Co4NbTi3 (R-3m); BEEF-vdW; volume 13.5 Å3/atom
GeC2O4 (C2/c); r²SCAN+rVV10; volume 12.6 Å3/atom
IrPtBaSi2 (I-4m2); GGA-PBEsol; volume 20.4 Å3/atom
Fe2Pt5Ni3 (C2/m), -1% uniaxial strain along [010]; GGA-PBEsol; volume 13.1 Å3/atom
cubic PbCsCl3 (Pm-3m); r²SCAN; volume 36.4 Å3/atom [lab value: volume 35.22 Å³/atom (diffraction)]
MgPb3S4 (Pmn2_1); GGA-PBEsol; volume 24.2 Å3/atom
BiLi5O5 (C2/m); GGA-PBEsol; volume 10.6 Å3/atom [lab value: BiLi5O5 (Cm): volume 10.52 Å³/atom (diffraction)]
HgCd3S3Se (P4/mmm); PET-OMat-S (machine-learned potential); volume 21.8 Å3/atom